Computed values

compound, symmetry, system, experiment, functional, result
Sr3Cu2O4Br2, No. 139, -, -, rev-vdW-DF2, magnetic moment per atom 0.00 μ_B/atom
B2 PdAl, No. 221, -, "density 7.812 g/cm³ (cubic, phase stable above 1128 K, X-ray)", DFT (PBEsol), ρ 7.87 g/cm3; total density of states (TDOS) at E_F 0.31 per eV per atom
TiMo, No. 227, -, -, DFT (PBE), magnetic moment per atom 0.00 μ_B/atom
BaBr2Cl4, No. 97, -, -, r2SCAN meta-GGA, magnetic moment per atom 0.00 μ_B/atom
LiSn, No. 198, -, LiSn (P2/m): volume 20.53 Å³/atom (diffraction), r2SCAN meta-GGA, volume per atom 21.1 Å^3/atom
NiPdZn2, P4/mmm, -, -, r2SCAN meta-GGA, magnetic moment per atom 0.00 μ_B/atom
ThPa3Co4Sn4, No. 215, -, -, r2SCAN meta-GGA, "electrical resistivity due to phonon scattering at 300 K in the direction of highest conductivity, calculated with r²SCAN 220.98 μΩ-cm; r2SCAN electrical resistivity anisotropy ratio (max/min) 1; electrical resistivity due to phonon scattering at 77 K, calculated with Ziman's formula and the r2SCAN functional 49.83 μΩ-cm; temperature coefficient of the phonon-limited resistivity at 300 K in r2SCAN 0.34 % per K; electron transport lifetime τ_tr at 300 K (Drude model, r2SCAN) 5.4 fs; Drude plasma frequency calculated with r2SCAN 2.02 eV"
NaScI2Cl6, C2/m, -, -, HSE06 hybrid DFT, computed band-gap energy 2.52 eV
In3TaF6, No. 2, "wavelength: 633, thickness: 10", -, r2SCAN meta-GGA, redness (a*) 0.00; b* -2; chroma in the L*a*b* color space 2; planar-surface α_s 42 %; visible light transmittance of a film 10 nm thick 50 %; spectral bandwidth of optical hyperbolicity 0.68 eV
Cs2SnSe3, No. 12, -, -, r2SCAN+rVV10, ρ 4.38 g/cm3; ΔE vs. competing phases -29 meV per atom; crystal binding energy relative to isolated atoms 3.30 eV per atom
NaIn(CO3)2, No. 60, -, -, HSE06 hybrid DFT, volume per atom 11.9 Å^3/atom
Li2BiCo3O8, R-3m, -, -, r2SCAN+U, magnetic moment per atom 0.00 μ_B/atom
NbNi5Ga4, No. 166, -, -, r2SCAN meta-GGA, volume per atom 12.5 Å^3/atom
infinite-layer CaCuO2, -, -, -, r2SCAN meta-GGA, ρ 4.85 g/cm3; ΔE vs. competing phases 9 meV per atom; crystal binding energy relative to isolated atoms 4.91 eV per atom
Nb2Sb3O8(BO3), P-1, -, -, r2SCAN with independent particles and HSE06's gap, high-frequency dielectric constant ε_∞ in the independent-particle approximation 4.78; Abbe value 19.4; variation of the optical absorption onset with polarisation 0.20 eV; photovoltaic efficiency limit for an absorber thickness of 500 nm 0.6 %; linear absorption coefficient at a wavelength of 589 nm 0.00 per μm
fluorite-type copper dialuminide, -, -, -, linear response in PBEsol, electron-phonon coupling constant λ 0.26